Simulation summary

When SnSiGe$_{2}$ (space group Pm) (uniaxial [001] strain of -1%) is calculated with DFT (PBEsol), the average volume per atom is 24 A^3/atom.

When Ga3AlPAs3 (space group Amm2) (+0.8% uniaxial strain along [010]) is calculated with DFT-LDA, the average volume per atom is 22 A^3/atom.

When SrLi9Co2 (space group P6/mmm) is calculated with DFT (PBEsol), the average volume per atom is 18 A^3/atom.

We ran DFT (PBE) on BiZr$_{3}$N (space group Cmcm) and found that its average volume per atom is 19 A^3/atom.

When Hf$_{2}$Pb$_{3}$C$_{3}$Sn$_{2}$ (space group R3m) is calculated with DFT (PBE), the average volume per atom is 22 A^3/atom.

When rhombohedral GeBiSbTe4 (space group R3m) ((0001)-plane biaxial strain: -0.5%) is calculated with rev-vdW-DF2, the average volume per atom is 32 A^3/atom.

We ran AM05 on Ni (space group Fm$\bar{3}$m) and found that its average volume per atom is 10 A^3/atom. In the lab, Ni (Fm-3m) shows a volume of 10.94 Å³/atom (293 K, diffraction).

We ran DFT (PBE) on TiV2NbO8 (space group Cmmm) (-1.5% uniaxial strain along [100]) and found that its average volume per atom is 11 A^3/atom.

When LaPt5 (space group P6/mmm) is calculated with DFT (PBEsol), the average volume per atom is 18 A^3/atom. Experimentally, LaPt5 (P6/mmm) has a volume of 18.42 Å³/atom (diffraction).

When La2Zn17 (space group R-3m) is calculated with r2SCAN meta-GGA, the average volume per atom is 16 A^3/atom. Experimentally, it has a volume of 16.89 Å³/atom (diffraction).

We ran DFT (PBEsol) on Au$_{2}$S (space group Pn$\bar{3}$m) (remark: doubtful) and found that its average volume per atom is 24 A^3/atom. In experiments on Au2S (Pn-3m), the volume is 21.09 Å³/atom (diffraction).

When Cs$_{2}$SiCl$_{2}$F$_{4}$ (space group I4/mmm) is calculated with DFT (PBEsol), the average volume per atom is 22 A^3/atom.